## Rb$_2$HgB$_9$Se$_9$ (P$\bar{1}$)
r2SCAN results
V/N: 25 Å³/atom
experiment: volume = 23.40 Å³/atom (diffraction)

## HfPd$_6$Al (P4/mmm)
r2SCAN results
V/N: 15 Å³/atom

## trigonal RbK3Na2As2 (P3m1)
r²SCAN+rVV10 results
V/N: 33 Å³/atom

## RhIrGa$_2$ (Fm$\bar{3}$m)
r2SCAN results
V/N: 14 Å³/atom